[r2SCAN+rVV10] CrB-type ScGa(111): E_surf = 1.43 J m⁻²
[r2SCAN] Hf2Rh5Ga intermetallic (#55), (041) surface: WF = 4.59 eV
[HSE06] ZnGeTeO6 (#149): volume = 10.8 Å³/atom
[r2SCAN+rVV10] NdSb3Se6 (#11) (remark: 4f levels left out): calculated energy band gap = 0.77 eV
[r2SCAN] yttrium zirconium nitride Y3Zr2N4 (#12): calculated density = 6.08 g/cm³, decomposition energy (negative if stable) = 42 meV atom⁻¹, E_coh = 6.49 eV/atom, DOS at EF = 0.29 per eV per atom
[HSE06] CaAl2Br8 (C2/m): calculated energy band gap = 5.25 eV
[r2SCAN+rVV10] actinium aluminum oxide AcAlO3 (#221): electron effective mass = 0.45 m0
[r2SCAN] Li2CuAl2 intermetallic (#166), (01-18) surface: E_surf = 0.97 J m⁻²
[r2SCAN+rVV10, averaged at 300 K] GaSiO3 (#4): direction-averaged hole mass = 4.36 m0
[r2SCAN+U+rVV10] silver copper fluoride AgCuF3 (#14): compression modulus = 91 GPa
[r2SCAN] manganese nickel germanide Mn2Ni5Ge (#123), (112) surface: E_surf = 1.76 J m⁻²
[r2SCAN] barium iron arsenide BaFe2As2 (#139): calculated density = 6.15 g/cm³, decomposition energy (negative if stable) = -90 meV atom⁻¹, E_coh = 4.11 eV/atom, DOS at EF = 0.09 per eV per atom
[r2SCAN+rVV10] RaMg2Pt intermetallic (#63): magnetization M = 0.00 Bohr magnetons per atom
[r2SCAN] Tb2Zn2Ga3 intermetallic (#63): formation energy per atom = -0.63 eV/atom
[r2SCAN+rVV10] Bi2WO4(TeO3)2 (#15), neutral vacancy on the tellurium sublattice (V_Te): total magnetic moment difference (cell with one vacancy minus perfect cell) = 0.00 Bohr magnetons
[r2SCAN+rVV10] BiInTe (P-3m1): calculated density = 6.86 g/cm³, decomposition energy (negative if stable) = 37 meV atom⁻¹, E_coh = 2.83 eV/atom, DOS at EF = 0.04 per eV per atom
[r2SCANh] potassium silver sulfide K2Ag4S3 (#12): volume = 22.9 Å³/atom; vs observed: volume = 22.82 Å³/atom (diffraction)
[HSE06] Al2TeSe2 (Cc): calculated energy band gap = 1.88 eV
[r2SCAN+rVV10] YSb3Te6 (P21/m): calculated density = 6.05 g/cm³, decomposition energy (negative if stable) = 37 meV atom⁻¹, E_coh = 3.24 eV/atom
[r2SCAN] Heusler Co2NbAl(110) (#225): carbon adsorption energy calculated with the r²SCAN functional = 0.819 eV, r²SCAN adsorption energy of CH3 = -0.07 eV, r2SCAN adsorption energy of C relative to that of CH3 = 0.89 eV
[r2SCAN+rVV10] potassium copper arsenide K5CuAs2 (#194), (20-21) surface: E_surf = 0.35 J m⁻²
[r2SCAN] NaBa4B10O18ClF2 (#14): modulus of elasticity in shear = 35 GPa, Young's modulus E = 92 GPa
[r2SCAN] bismuth cadmium aluminum oxide BiCd2AlO6 (#146): compression modulus = 150 GPa
[r2SCAN] lanthanum ruthenium telluride La5RuTe4 (#87): magnetization M = 0.00 Bohr magnetons per atom